In experiments on KLuS2 (R-3m), the optical gap is 4.03 eV (at room temperature, by photoluminescence excitation, on Eu-doped single-crystalline platelets). We ran HSE06@PBE on the potassium lutetium sulfide KLuS₂ (space group R3̄m) and found that its calculated maximum bandgap in the neighbourhood of the Fermi energy is 3.537 eV and its calculated HOMO-LUMO energy gap ΔEHL is 3.537 eV.

When InGaS2 (space group R3m) is calculated with HSE06@PBE, the calculated E_gap is 1.64 eV.

We ran DFT (PBEsol) on a (112̄0)-oriented slab of Ag (~7 Å thick, outermost Ag replaced by Cu) and found that its workfunction is 4.44 eV.

When intermetallic ZrNb₂ (space group Fd3̄m) is calculated with TPSS, the density of states within about 0.4 eV of the Fermi energy is 1.557 states/eV per atom.

Experiment gives TiAl (P4/mmm) a formation enthalpy of -0.39 eV/atom. When TiAl (space group P-6m2) is calculated with DFT (PBE), the E_f is -0.25 eV atom⁻¹.

When the (110) facet of intermetallic InCo (space group Pm3̄m) (film thickness 13.0 Å) is calculated with vdW-DF-cx, the net magnetic moment μ is 0.06 μB per atom.

We ran HSE06 hybrid DFT on Se substituting for Cl in Cs2AgInCl6 double perovskite (space group Fm-3m) (16.7% Se) and found that its calculated maximum bandgap in the neighbourhood of the Fermi energy is 0.903 eV, its calculated HOMO-LUMO energy gap ΔEHL is 0.000 eV, its total magnetic moment per cell is 1 Bohr magnetons and its maximum site-projected spin moment is 0.543 Bohr magnetons.

When neutral Bi on the Sb site (Bi(Sb)) in a sheet of SnBiSbTe₄ (28-atom host supercell) is calculated with DFT (PBE), the electron affinity (EA) is 4.31 eV.

We ran DFT (PBEsol) on intermetallic Ni₄MnAl₃ (space group Im3̄m) (remark: not the ground state) and found that its volume per atom is 11.7 Å³ per atom.

When the (111) facet of intermetallic LuIn₃ (space group Pm3̄m) (film thickness 7.8 Å) is calculated with DFT (PBEsol) (remark: doubtful), the density of states within about 0.2 eV of the Fermi energy is 0.569 states/eV per atom.

When ordered Mg₀.₈Zn₀.₂O (space group Immm) is calculated with DFT (PBEsol), the orientationally averaged effective hole mass (harmonic average) is 2.117 mₑ, the isotropic shear modulus μ (Hill approximation) is 112.3 GPa, the modulus of elasticity (Hill average) is 274.9 GPa, the Poisson's ratio (Voigt–Reuss–Hill average) is 0.224 and the vL (polycrystal) is 8.590 km/s.

When an atomically thin sheet of As (with +2% equibiaxial strain applied in the sheet plane) is calculated with DFT-LDA, the electron affinity (EA) is 4.31 eV.

When the (100) facet of zinc tin oxide ZnSnO₃ (space group C2/m) (film thickness 12.6 Å) is calculated with MACE-MPA-0+D3(BJ) (machine-learned potential), the surface formation energy is 0.94 J/m2.

We ran DFT-LDA on a neutral Ni vacancy in NiSi2 (space group Fm-3m) (24-atom cell) and found that its mean outward relaxation of the nearest neighbours around the defect is -0.091 Å and its largest displacement magnitude among host-lattice atoms is 0.091 Å.

When neutral Al on the In site (Al(In)) in scandium indium aluminum nitride ScInAl₂N₄ (space group P2/m) (32-atom cell, chemical potentials of the pure elements) is calculated with r2SCAN+rVV10 (remark: doubtful: it includes the strain energy of another functional's geometry), the E_f is -2.71 eV.

Measurements on SnO2 (P42/mnm) find an ionisation energy of 8.6 eV. We ran r2SCAN meta-GGA on the (110) facet of rutile SnO₂ (space group P4₂/mnm) (film thickness 13.5 Å) and found that its E_vac − E_VBM is 7.84 eV.

When Ti3Pt3GeSi2 (space group P-62m) is calculated with PET-OMat-S (machine-learned potential), the E_f is -0.87 eV atom⁻¹.

When Br substituting for Te (Br(Te)) (next to 3 V) in WVS₂Te₂ (space group P3m1) (sublattice concentration 1/8) is calculated with DFT-LDA, the total magnetic moment per cell is 0.755 Bohr magnetons and the maximum site-projected spin moment is 0.173 Bohr magnetons.

We ran PBE0@PBE on the (11-20) surface of Ga3PAs2 (space group P3m1) (7.9 Å film) and found that its calculated E_gap is 2.35 eV.

We ran DFT (PBE) on the (100) surface of TiPdSi2 (space group Pmn21) (5.9 Å film) and found that its density of states within about 0.2 eV of the Fermi energy is 0.636 states/eV per atom.

When the (101̄0) facet of intermetallic NiZnSn₂ (space group P3̄m1) (film thickness 3.7 Å) is calculated with DFT-LDA, the workfunction is 4.47 eV.

When a neutral Cl vacancy in rock-salt LiCl (space group Fm-3m) (54-atom cell, Li-rich) is calculated with DFT (PBE), the E_f is 0.83 eV.

When the (110) facet of intermetallic Fe₅Co₄Ni (space group P4/mmm) (film thickness 7.9 Å) is calculated with DFT (PBEsol), the surface formation energy is 2.52 J/m2.

When the cesium silver sulfide CsAg₃S₂ (space group C2/m) is calculated with r2SCAN meta-GGA, the shortest nearest-neighbor distance is 2.461 Å.

When the (112̄0) facet of intermetallic NiHgAl₄ (space group R3̄m) (film thickness 4.1 Å) is calculated with DFT (PBEsol), the density of states within about 0.2 eV of the Fermi energy is 0.528 states/eV per atom.

We ran DFT (PBE) on the (100) surface of MgCd4Te5 (space group Imm2) (7.0 Å film) and found that its electron affinity (EA) is 3.74 eV.

We ran BLYP on BiAsO4 (space group I41/a) and found that its calculated E_gap is 2.89 eV.

When the (010) facet of GeSi₂C₂Sn (space group Cm) (film thickness 6.9 Å) is calculated with PBEsol+D3, the E_vac − E_VBM is 4.82 eV.

When ordered GeS₀.₅Se₀.₅ (space group Pmc2₁) is calculated with rev-vdW-DF2, the unit cell dimension a is 3.791 Å, the unit-cell parameter b is 4.333 Å, the c-axis lattice parameter is 10.78 Å, the ρ_calc is 4.806 g/cm^3, the ⟨dNN⟩ is 2.488 Å and the mean separation ⟨d⟩ between selenium and its 3 closest neighbors is 2.596 Å.

When the (111) facet of Ru (space group Fm3̄m) (film thickness 8.8 Å) is calculated with PET-MAD-S 1.6 (machine-learned potential), the surface formation energy is 2.32 J/m2.

Experiment gives WTe2 (1T') a band gap of 0.06 eV (monolayer, film, epitaxial, approximate, spin-orbit gap, STS and ARPES). When an atomically thin sheet of 2H-WTe₂ (3-layer slab) is calculated with HSE06@PBE, the calculated E_gap is 1.32 eV.

We ran DFT-LDA on the (0001) facet of A-type Sc₂O₃ (film thickness 16.6 Å) and found that its E_vac − E_VBM is 7.35 eV.